Benchmark for SnGeS3 (P21/c)

Highest zone-center phonon (calculated without LO-TO splitting). Calculations give 423 cm⁻¹ with r²SCAN+rVV10. Measurements give 432 cm⁻¹ (single crystal, 4.2 K, unpolarised Raman scattering).

Band gap. Calculations give 1.24 eV with PBEsol, 2.47 eV with an optimally tuned hybrid with spin-orbit coupling, on the r²SCAN+rVV10 structure, 1.25 eV with vdW-DF3-opt2, 1.62 eV with PBE, 2.74 eV with PBE0, 2.50 eV with HISS, on the r²SCAN+rVV10 structure, 1.67 eV with r2SCAN, 2.17 eV with HSE06, 1.26 eV with LDA, 1.83 eV with BEEF-vdW, 2.54 eV with GW (G₀W₀@r²SCAN), 2.40 eV with DD-r²SCANH with spin-orbit coupling, on the r²SCAN+rVV10 structure, 1.80 eV with sX-LDA and 2.14 eV with HSE06@PBE. Experiment gives 2.23 eV.

Volume. Calculations give 22.6 Å³/atom with LDA, 24.15 Å³/atom with vdW-DF3-opt2, 24.3 Å³/atom with optB86b-vdW, 23.85 Å³/atom with PBEsol, 28.3 Å³/atom with PBE, 28.46 Å³/atom with vdW-DF2, 27.81 Å³/atom with HSE06, 26.71 Å³/atom with r2SCAN, 24.99 Å³/atom with optB88-vdW, 26.11 Å³/atom with SCAN, 23.71 Å³/atom with vdW-DF-cx, 27.05 Å³/atom with r²SCAN0, 27.56 Å³/atom with LAK and 28.23 Å³/atom with PBE0. Measurements give 24.47 Å³/atom (diffraction).

Density. Calculations give 3.795 g/cm³ with rVV10, 3.9 g/cm³ with rev-vdW-DF2, 4.11 g/cm³ with HSE06+D3 and 3.9 g/cm³ with r²SCAN+rVV10. Measurements give 3.879 g/cm³ (monoclinic, calculated from X-ray cell).